DFT results

Q: What does vdW-DF-cx give for Mo6PtNi [#123]?
A: The atomic volume is 14.7 Å^3/atom.

Task: estimate the CHGNet 0.3.0+D3(BJ) (machine-learned potential) result for BiTeBr (bismuth telluride bromide) [#62].
Answer: atomic volume 32.0 Å^3/atom

Q: What does GFN1-xTB (tight binding) give for SiGeC14 [#44]?
A: The atomic volume is 7.1 Å^3/atom.

In the lab, Na2CdPb (F-43m) shows a volume of 25.22 Å³/atom (diffraction).
Q: What does DFT (r2SCAN) give for Na2CdPb [#216]?
A: The atomic volume is 25.0 Å^3/atom.

In experiments on ZrPtGe (Pnma) at ambient pressure, the volume is 16.91 Å³/atom (295 K, diffraction).
Task: estimate the PET-MAD-S 1.6 (machine-learned potential) result for ZrPtGe [F-43m] (at 6 GPa).
Answer: atomic volume 18.9 Å^3/atom

Q: What does r2SCAN+D3(BJ) give for Sb4S3Te3 [C2/m] (at 3 GPa)?
A: The atomic volume is 27.0 Å^3/atom.

Task: estimate the GFN1-xTB (tight binding) result for SiSn [#186] (at 4 GPa).
Answer: atomic volume 25.9 Å^3/atom

Q: What does SevenNet-0 (machine-learned potential) give for ScMn6Sn6 [P6/mmm]?
A: The atomic volume is 17.5 Å^3/atom.

Task: estimate the PBE+D3 result for LaSH [#129].
Answer: atomic volume 17.7 Å^3/atom

Q: What does DFT (r2SCAN) give for LiB (lithium monoboride) [#194]?
A: The atomic volume is 10.8 Å^3/atom.

Task: estimate the PBE+D3(BJ) result for Ga4Se3S [#156].
Answer: atomic volume 23.7 Å^3/atom

Q: What does MEAM (force field) give for MnFeNi2 [Imm2] (+1% biaxial strain in the (100) plane)?
A: The atomic volume is 11.7 Å^3/atom.